Computed values

formula, space group, system, theory, remark, result, experiment
SrScSn2Si2, Amm2, -, PET-OMat-S (machine-learned potential), -, cell volume per atom 24 Å^3/atom, -
sulvanite Cu3VS4, No. 215, -, DFT (PBEsol), without LO-TO splitting, highest Γ-point phonon frequency 447 cm-1, -
InAlSb2, P-4m2, -, r2SCAN+D3(BJ), -, theoretical energy gap 1.0 eV, -
CsCl-type cesium hydride, No. 221, [110]–[001] shear strain: +1.5%, DFT (PBE), -, theoretical energy gap 2.6 eV, CsH (Fm-3m): band gap = 4.4 eV (at zero pressure)
rhombohedral ordered Ba0.5Sr0.5TiO3, No. 160, -, PW91, -, theoretical minimum direct band gap 2.109 eV, "Ba0.5Sr0.5TiO3 (alloy, Pm-3m): smallest direct gap = 3.96 eV (film, optical transmittance)"
trigonal ordered Sn0.5Ge0.5Se2, No. 164, -, DFT-LDA, doubtful: it includes the strain energy of another functional's geometry, formation energy -0.2 eV atom⁻¹, -
tetragonal ordered Hf0.5Zr0.5GeO4, No. 82, -1.5% [110] uniaxial strain, DFT (PBE), doubtful, directional harmonic mean hole mass ⟨1/m_h*⟩⁻¹ 1.458 m_0, -
tetragonal Cs3MnCu2F9, No. 123, -, PBE+U, -, maximum atom-resolved spin moment 4.600 Bohr magnetons, -
YGa2AlN4, P-42m, -, PET-OMat-S (machine-learned potential), -, cell volume per atom 13 Å^3/atom, -
TiNiSi2, P4/mmm, -0.75% biaxial strain in the (010) plane, SevenNet-l3i5 (machine-learned potential), -, strain energy 0.923 meV atom⁻¹; avg. in-plane stress (+ = tension) -1.558 GPa, -
tetragonal K2Y2V3O10, No. 139, -, r2SCAN meta-GGA, -, magnetic moment 0.2 Bohr magnetons per atom, -
orthorhombic MnFeNi2, No. 47, +1% (100) biaxial strain, DFT (PBE), -, lattice parameter a 2.607 angstrom; lattice parameter b 3.466 angstrom; lattice parameter c 5.309 angstrom; density 7.899 g/cm³; mean nearest-neighbour (NN) spacing 2.535 angstrom; minimum first-shell distance around Mn 2.556 angstrom, -
hexagonal NaVSeS, No. 187, fixed NaNbSeS cell, DFT-LDA, -, mean nearest-neighbour (NN) spacing 2.553 angstrom; average distance from the V site to its 6 nearest neighbors 2.457 angstrom, -
trigonal HfZrVN3, No. 156, [11-20]–[0001] shear strain: +6.75%, DFT-LDA, doubtful, theoretical energy gap 0.0 eV, -
trigonal K2In2Fe2O7, No. 162, -, PBE+U, -, cell volume per atom 14 Å^3/atom, -
rhombohedral ordered Ge0.5Si2.5N4, No. 166, -2% (0001) biaxial strain, DFT (PBEsol), -, "minimum optical phonon frequency ω_min at the Γ point (imaginary modes negative) 229.0 cm-1; relative permittivity ε_r (electronic contribution, averaged over directions) 5.443; polarization-averaged long-wavelength refractive index 2.333; birefringence (n_e − n_o) 0.062", -
trigonal Sn3C, No. 164, -, DFT (PBEsol), -, density of states within about 0.2 eV of the Fermi energy 0.390 states/eV per atom, -
orthorhombic Ga3PAsSb, No. 44, -, PET-MAD-S 1.6 (machine-learned potential), -, minimum optical phonon frequency ω_min at the Γ point (imaginary modes negative) 68.02 cm-1, -
tetragonal Ti3NbN4, No. 139, +0.5% (110) biaxial strain, DFT (PBE), -, cell volume per atom 10 Å^3/atom, -
monoclinic Ti3CN2, No. 15, -, PET-OMAD-S (machine-learned potential), -, cell volume per atom 9 Å^3/atom, -
orthorhombic ordered Hf0.25Zr0.25Ti0.5O2, No. 25, -, PBE+D3(BJ), -, m_e* 0.97 m_0, -
monoclinic zinc metastannate, No. 12, -2% [010] uniaxial strain, PET-OMat-S (machine-learned potential), -, cell volume per atom 13 Å^3/atom, -
YLuO3, P3m1, +1.6% uniaxial strain along [0001], HSE06@PBE, -, theoretical minimum direct band gap 6.189 eV, -
orthorhombic PtAgPb, No. 74, -, DFT (PBE), -, cell volume per atom 21 Å^3/atom, -